DFT results

In3GaP3As [Pm] (-2.25% equibiaxial strain in (001)) was studied in HSE, where its unit cell dimension a equals 5.713 angstrom, its length of lattice vector b equals 4.030 angstrom, its c lattice constant equals 8.405 angstrom, its mass density equals 4.994 g/cm^3, its average nearest-neighbor distance ⟨dNN⟩ equals 2.455 angstrom and its shortest In nearest-neighbour distance equals 2.512 angstrom.
Within r2SCAN+D3(BJ), BiSb3S4Te2 [Cm] (+2% strain along the [010] axis, no transverse cell relaxation) is found to have an average nearest-neighbor distance ⟨dNN⟩ of 2.752 angstrom, a shortest Bi nearest-neighbour distance of 2.806 angstrom and a first-shell Bi bond distance (max.) of 2.892 angstrom.
Within GGA-PBEsol, BaSr3Mg2As4 [Cm] is found to have an atomic volume of 29.0 Å3/atom.
Within r²SCAN, Mg3Zn4Te7 [R3m] is found to have a mass density of 4.737 g/cm^3, an average nearest-neighbor distance ⟨dNN⟩ of 2.685 angstrom, a unit cell dimension a of 4.418 angstrom, a c lattice constant of 76.36 angstrom and a mean bond length between the Te site and its 4 nearest neighbours of 2.714 angstrom.
AuSbS2 [Pm] was studied in BEEF-vdW, where its lowest zone-centre optic mode frequency (negative when imaginary) equals 57.83 cm-1.
Zr3Ge2Sn [P3m1] was studied in HSE (remark: doubtful: it includes the strain energy of another functional's geometry), where its formation energy equals 0.09 eV/atom.
Within TPSS, Hf3AuAl3Si2 [P-62m] is found to have an electronic density of states near the Fermi level (within about 0.2 eV) of 0.540 states/eV per atom.
Within DD-RSH-CAM, In2AlP2As [I-4m2] is found to have a calculated electronic band gap of 1.59 eV.
B19 WIr [Pmma] was studied in vdW-DF2, where its atomic volume equals 16.3 Å3/atom. In experiments on it, the volume is 14.78 Å³/atom (diffraction).
Mg3ZnS3Te [R3m] (on the lattice of Cd3ZnS3Te) was studied in r²SCAN (remark: without LO-TO splitting), where its highest optical phonon frequency at Γ equals 311 cm-1.
Within r2SCAN+rVV10, H2Ba2SOI2 [Cm] is found to have a mass density of 4.559 g/cm^3, an average nearest-neighbor distance ⟨dNN⟩ of 2.039 angstrom, a unit cell dimension a of 12.36 angstrom, a length of lattice vector b of 4.586 angstrom, a c lattice constant of 9.163 angstrom and a β (conventional cell) of 125.7 degrees.
Within DFT-LDA, Sr2Au [I4/mmm] is found to have a formation energy of -0.54 eV/atom.
Within SCAN+rVV10, ZrNbCB [P4/mmm] is found to have an electronic density of states near the Fermi level (within about 0.2 eV) of 0.206 states/eV per atom and a mean carrier speed at the Fermi energy of 4.564 10⁵ m/s.
scheelite-type BaWO4 [I41/a] was studied in HSE, where its calculated electronic band gap equals 6.34 eV.
Within PET-OMAD-S (machine-learned potential), Ti2TaBi [P4/mmm] is found to have a formation energy of -0.11 eV/atom.
Cs2Ta2TeSSe4 [P1] was studied in HSE, where its calculated lowest direct bandgap equals 0.557 eV and its hole conductivity effective mass (directional harmonic mean) equals 0.852 mₑ.